Li$_{3}$Au (Fm$\bar{3}$m, No. 225) was studied in GGA-PBEsol, where its density equals 6.038 g/cm³.

hexagonal boron nitride (initial structure: P63/mmc) was studied in rev-vdW-DF2, where its lattice constant a equals 2.510 Å, its lattice constant c equals 6.547 Å, its density equals 2.307 g/cm³, its mean distance to the nearest neighbour equals 1.449 Å and its shortest distance from B to another atom equals 1.449 Å. Experiment gives BN (P63/mmc) a = 2.504, c = 6.661 Å (hexagonal (layered)) and a density of 2.27 g/cm³ (h-BN).

Within GGA-PBE, Pb$_{2}$GaNbO$_{6}$ (P4/mmm, No. 123) is found to have an energy of formation of -1.85 eV/atom.

Within PET-OMat-S (machine-learned potential), MoTeO$_{4}$ (Cmmm, No. 65) is found to have a volume of 13.3 Å³/atom.

IrNi$_{3}$Si$_{4}$ (Pm, No. 6) was studied in GFN1-xTB (tight binding) (remark: doubtful: it relaxed to a cell whose proportions differ from the given one's by over 8%), where its lowest optical phonon at the zone centre (negative if imaginary) equals 79.31 cm⁻¹.

Sr2TiSnO6 (Fm-3m) (-0.8% uniaxial strain along [110]) was studied in GGA-PBE, where its calculated smallest direct gap equals 3.140 eV.

Within GGA-PBEsol, SiC (C2) is found to have a volume of 10.6 Å³/atom. Experiment gives SiC (R3m) a volume of 10.34 Å³/atom (diffraction).

Within GGA-PBEsol, magnesium oxide (+1.6% equibiaxial strain in (111)) is found to have a calculated band gap of 4.26 eV. Experiment gives unstrained MgO (Fm-3m) a band gap of 7.77 eV (reflectance).

Within PET-MAD-S 1.6 (machine-learned potential), ordered In$_{0.6}$Al$_{0.4}$P$_{0.2}$Sb$_{0.8}$ (R3m, No. 160) is found to have a bulk modulus of 49 GPa.

HfNb$_{5}$CN$_{5}$ (P3m1, No. 156) (pressure: 12 GPa) was studied in MACE-MPA-0 (machine-learned potential), where its volume equals 10.8 Å³/atom.

Within MS2, ordered InGa$_{0.5}$Al$_{0.5}$O$_{3}$ (P$\bar{6}$m2, No. 187) is found to have a calculated band gap of 1.79 eV.

Ba$_{2}$ZrSnO$_{6}$ (P4/mmm, No. 123) (8 GPa, initial space group Amm2) was studied in r²SCAN, where its enthalpy relative to the P4/mmm structure equals 0.000 meV/atom.